Within MS-PBEl, Ca2SrFeO6 (calcium strontium iron oxide) (I4/m, tetragonal) is found to have a maximum local spin moment of 2.328 Bohr magnetons. Within DFT (r2SCAN), Br substituting for Te (site 1 of 2) in Y8Bi3SbTe4 (R-3m, rhombohedral) (1 out of 8) is found to have a mean density of states in a window of roughly ±0.4 eV centred on EF of 0.438 states/eV per atom. orthorhombic Sb2Se3 (Pnma, orthorhombic) was studied in hybrid DFT (HSE06), where its calculated width of the largest electronic gap close to EF equals 1.377 eV and its calculated gap between the highest occupied and lowest unoccupied levels equals 1.377 eV. When it is measured, the band gap is 1.29 eV (orthorhombic, (Sb4Se6)n ribbons along c, single crystal, 300 K, optical absorption). A neutral vacant Ta site in HfTaC2 (hafnium tantalum carbide) (R-3m, rhombohedral) (supercell size: 28 atoms) was studied in DFT (r2SCAN), where its mean density of states in a window of roughly ±0.4 eV centred on EF equals 0.201 states/eV per atom. Within DFT (PBEsol), the (100) surface of Y-Ti-Ir-Al compound YTiIr2Al (I-4m2, tetragonal) (film thickness 6.0 Å) is found to have an E_surf of 1.8 J/m². A neutral Pt vacancy (site 1 of 5) in WRhPt14 (P4/mmm) (32-atom cell, from the pure elements) was studied in DFT (PBEsol), where its defect formation energy equals 1.1 eV. Within MACE-MPA-0 (machine-learned potential), In3AlGa3P2As5 (Cm, monoclinic) is found to have a speed of sound (longitudinal, polycrystalline) of 4.589 km/s, a polycrystalline shear wave velocity of 2.428 km/s and a Debye temperature from elastic wave velocities of 275.4 K. monoclinic CaC2-III was studied in DFT (r2SCAN), where its lattice parameter a equals 7.164 Å, its b-axis length equals 3.824 Å and its length of lattice vector c equals 7.399 Å. Experiment gives it a = 7.226, b = 3.853, c = 7.376 Å (X-ray powder diffraction refinement, on the paper's own axes).